Calculated properties

crystal	space group	theory	remark	result	observed
CrLi$_2$O$_8$Ti$_3$	P2$_1$/c	r2SCAN+U	-	largest atomic moment 2.39 μB; magnetisation 0.16 T; lead of parallel spins over the best other order 8 meV per magnetic atom	-
CrNi$_2$O$_5$	I4$_1$/amd	r2SCAN+U	-	largest atomic moment 1.62 μB; magnetisation 0.00 T; lead of parallel spins over the best other order -39 meV per magnetic atom	-
BNi$_5$	Cmcm	r²SCAN	-	largest atomic moment 0.67 μB; magnetisation 0.00 T; size of the spin polarisation at Fermi level 0.0 %; lead of parallel spins over the best other order -8 meV per magnetic atom	-
Mg$_3$NiO$_4$	C2/c	r2SCAN+U	-	largest atomic moment 1.69 μB; magnetisation 0.00 T; lead of parallel spins over the best other order -2 meV per magnetic atom	-
Cs2Mn3Cl12	P-4m2	GGA-PBE	-	largest atomic moment 3.37 μB; magnetisation 0.25 T; size of the spin polarisation at Fermi level 24 %; lead of parallel spins over the best other order 3 meV per magnetic atom	-
Br$_7$K$_3$Mn$_2$	P6$_3$	r2SCAN+U+rVV10	the magnetic order is undecided	largest atomic moment 4.56 μB; magnetisation 0.15 T; lead of parallel spins over the best other order -7 meV per magnetic atom	-
Zr6CoIn2	P-62m	r²SCAN	-	largest atomic moment 0.14 μB; magnetisation 0.10 T; size of the spin polarisation at Fermi level 7 %; lead of parallel spins over the best other order 6 meV per magnetic atom	-
CsFeMoBr6 (cesium iron molybdenum bromide)	C2	r2SCAN+U	-	largest atomic moment 3.61 μB; magnetisation 0.00 T; lead of parallel spins over the best other order -1 meV per magnetic atom	-
H$_5$NiSr$_2$	Pmn2$_1$	HSE	-	largest atomic moment 0.80 μB; magnetisation 0.00 T; lead of parallel spins over the best other order -11 meV per magnetic atom	-
CsFeMnSe$_3$	Ama2	r2SCAN+rVV10	-	largest atomic moment 3.87 μB; magnetisation 0.00 T; lead of parallel spins over the best other order -359.5 meV per magnetic atom	-
KMn$_2$Sb$_4$Sr	P4mm	GGA-PBE	-	largest atomic moment 3.68 μB; magnetisation 0.00 T; size of the spin polarisation at Fermi level 0.0 %; lead of parallel spins over the best other order -326 meV per magnetic atom	-
Cs$_2$EuSiTe$_4$	I$\bar{4}$2m	GGA-PBE	-	largest atomic moment 6.89 μB; magnetisation 0.24 T; lead of parallel spins over the best other order 1 meV per magnetic atom	-
Gd$_2$LuNi$_3$Pb$_3$	Amm2	r²SCAN	-	largest atomic moment 7.09 μB; magnetisation 0.90 T; size of the spin polarisation at Fermi level 7 %; lead of parallel spins over the best other order 0.0 meV per magnetic atom	-
AlCrNiO$_4$	P2/c	r2SCAN+U	-	largest atomic moment 2.43 μB; magnetisation 0.00 T; lead of parallel spins over the best other order -12 meV per magnetic atom	-
B$_4$Mn$_4$NiZn	Pmm2	r²SCAN	-	largest atomic moment 2.87 μB; magnetisation 1.30 T; size of the spin polarisation at Fermi level 12 %; lead of parallel spins over the best other order 36 meV per magnetic atom	-
Mn4CrS5	I-4	r2SCAN+rVV10	the magnetic order is undecided	largest atomic moment 4.09 μB; magnetisation 0.00 T	-
NpOsPt	Cm	GGA-PBE	-	largest atomic moment 3.69 μB; magnetisation 0.74 T; size of the spin polarisation at Fermi level 71 %; lead of parallel spins over the best other order 29 meV per magnetic atom	-
Ba$_2$IrMnO$_6$	P$\bar{3}$m1	r2SCAN+U	-	largest atomic moment 2.58 μB; magnetisation 0.00 T; lead of parallel spins over the best other order -4 meV per magnetic atom	-
La6Co13Bi	I4/mcm	r²SCAN	-	largest atomic moment 1.89 μB; magnetisation 0.62 T; size of the spin polarisation at Fermi level 38 %; lead of parallel spins over the best other order 12 meV per magnetic atom	-
FeHf$_2$O$_5$	Cmcm	GGA-PBE	-	largest atomic moment 3.27 μB; magnetisation 0.00 T; lead of parallel spins over the best other order -25 meV per magnetic atom	-
CrS$_3$Y	Pnma	r²SCAN	the magnetic order is undecided	largest atomic moment 2.73 μB; magnetisation 0.37 T; lead of parallel spins over the best other order 0.1 meV per magnetic atom	-
RbSe$_2$V	Fddd	GGA-PBEsol	the magnetic order is undecided	largest atomic moment 0.37 μB; magnetisation 0.00 T; size of the spin polarisation at Fermi level 0.0 %; lead of parallel spins over the best other order 0.0 meV per magnetic atom	-
CsFe2(PO4)2	I-4	r²SCAN	-	largest atomic moment 3.54 μB; magnetisation 0.00 T; size of the spin polarisation at Fermi level 0.0 %; lead of parallel spins over the best other order -12 meV per magnetic atom	-
MnPt	Imma	r²SCAN	-	largest atomic moment 4.03 μB; magnetisation 0.00 T; size of the spin polarisation at Fermi level 0.0 %; lead of parallel spins over the best other order -195 meV per magnetic atom	MnPt (P4/mmm): ordered moment = 4.3 μB (powder, for Mn, 295 K, neutron diffraction)